DFT results

With SevenNet-l3i5 (machine-learned potential), we obtain for In8N7P in Cm (remark: without LO-TO splitting) a maximum zone-center phonon frequency (no LO-TO splitting) of 532 cm⁻¹. With GFN1-xTB (tight binding), we obtain for R8 Ge in R-3 (P = 2.5 GPa) an atomic volume of 22 Å^3/atom. Measurements on Ge (Fd-3m) at ambient pressure find a volume of 22.63 Å³/atom (diffraction). Calculations on Ga3As2Sb in P3m1 with MACE-MPA-0 (machine-learned potential) yield an atomic volume of 26 Å^3/atom. With WC, we obtain for TiCoNi2Al4 intermetallic in Pm a D(E) averaged from about 0.2 eV below to about 0.2 eV above E_F of 0.591 states/eV per atom. Calculations on TiSi3O8 in C2/m (ε_biax = +0.75% in the (010) plane) with LDA (remark: doubtful) yield an electron band mass of 2.32 m_e. Calculations on magnesium aluminum oxide (MgAl2O4) in Imma (ε_biax = -1.2% in the (010) plane) with PBE yield a lowest Γ-point phonon frequency excluding acoustic modes (imaginary reported as negative) of 224.2 cm⁻¹. Calculations on wurtzite AlN in P63mc (ε_biax = +2.4% in the (0001) plane) with r2SCAN yield an atomic volume of 11 Å^3/atom. As measured, unstrained AlN (P63mc) has a volume of 10.43 Å³/atom (diffraction). Calculations on zirconium titanium vanadium silicide (ZrTi2VSi4) in Pmmm (P = 6 GPa) with r2SCAN+D3(BJ)-ATM yield a D(E) averaged from about 0.2 eV below to about 0.2 eV above E_F of 0.518 states/eV per atom.